PtMn (space group P4/mmm)
functional: GGA-PBEsol
remark: not the ground state
density of states within about 0.4 eV of the Fermi energy: 0.676 states/eV per atom
near-E_F spin polarization: 1.10 %
largest local spin magnetic moment μ_spin: 3.729 μB
experiment: ordered moment 4.3 μB (powder, for Mn, 295 K, neutron diffraction)

ordered AlAs0.5P0.5 (space group No. 115)
functional: GGA-PBEsol
AlAs–AlP mixing energy (F-43m endmembers as reference): 6.471 meV/atom

β-Si3N4, neutral N_i, 28-atom cell
functional: GGA-PBEsol
total spin magnetic moment of the cell: 1 μB
largest local spin magnetic moment μ_spin: 0.286 μB

ordered Hf0.25Ti0.75O2 (space group No. 65), neutral V_Ti (site 1 of 2), 24-atom cell, from the pure elements
functional: WC
remark: doubtful: it includes the strain energy of another functional's geometry
ΔE_f: 15.2 eV

Sr2TiRuO6 (space group No. 123)
functional: GGA-PBE
V/N: 12 Å^3/atom

TiAlAs (space group No. 43), (010) face, 11.1 Å film
functional: revPBE
E_vac − E_F: 3.7 eV

rutile VO2 (space group No. 136), (100) face, 4.5 Å film
functional: DFT-LDA
density of states within about 0.2 eV of the Fermi energy: 0.402 states/eV per atom
near-E_F spin polarization: 95.58 %
largest local spin magnetic moment μ_spin: 1.130 μB

Ga3P2As (space group No. 156), (11-20) face, 7.8 Å film
functional: HSE06@PBE
VBM depth below vacuum: 5.6 eV

Pb2HfTiO6 (space group No. 87)
functional: r2SCAN meta-GGA
E_form: -2.6 eV atom⁻¹

SnGeSb4Se8 (space group No. 8), free-standing 2D crystal, 1 layer
functional: HSE06@PBE
remark: doubtful: the step to a band edge, which was taken from another method's bands, may not hold here
calculated bandgap: 0.2 eV

Bi2SSeTe, free-standing 2D crystal
functional: GGA-PBEsol
remark: doubtful
VBM depth below vacuum: 5.7 eV

HfSnSe3S (space group No. 1)
functional: MACE-MPA-0 (machine-learned potential)
remark: doubtful: it relaxed to a cell whose proportions differ from the given one's by over 8%
S-wave velocity of the polycrystalline material: 1.616 km s⁻¹
Debye temperature Θ_D from the average sound velocity: 187.2 K